First-principles data

* PdAgSn4 (space group P4/mmm): MACE-MPA-0 (machine-learned potential) volume 25 Å³/atom
* stannite BeCu₂SnSe₄: HSE06 hybrid DFT volume 22 Å³/atom
* TiTaWRh (space group #216): DFT (PBEsol) volume 15 Å³/atom
* BaBi₂O₄ (space group #12), at 4.5 GPa: MACE-MPA-0+D3(BJ) (machine-learned potential) volume 18 Å³/atom
* PrPt₅ (space group #191): MACE-MPA-0 (machine-learned potential) volume 19 Å³/atom [experiment: volume 18.10 Å³/atom (diffraction)]
* TiNbRu (space group #107): DFT (PBEsol) volume 15 Å³/atom
* In₂BiSb (space group #115): PET-OMat-S (machine-learned potential) volume 38 Å³/atom
* silicon disulfide (space group #33), +0.75% biaxial strain in the (001) plane: r2SCAN meta-GGA volume 22 Å³/atom [experiment: unstrained SiS2 (I-42d): volume 21.34 Å³/atom (diffraction)]
* Cs₂K₂OAt₂ (space group #139): SG4 volume 42 Å³/atom
* In₂SnSi₃O₁₁ (space group #1): HSE06+D3(BJ) volume 14 Å³/atom
* La₃ScO (space group #221): mBEEF volume 27 Å³/atom
* ZnCd₂HgSe₄ (space group #25): r2SCAN meta-GGA volume 27 Å³/atom
* ZnSnS3 (space group R-3): MACE-MPA-0+D3(BJ) (machine-learned potential) volume 21 Å³/atom
* Na₂YBiO₄ (space group #10), at 7.5 GPa: DFT (PBEsol) volume 13 Å³/atom
* MgZn₄SSe₄ (space group #119), +1% uniaxial strain along [001]: SevenNet-l3i5 (machine-learned potential) volume 24 Å³/atom
* BeZnS2 (space group P-4m2): PET-OMat-S+D3(BJ) (machine-learned potential) volume 17 Å³/atom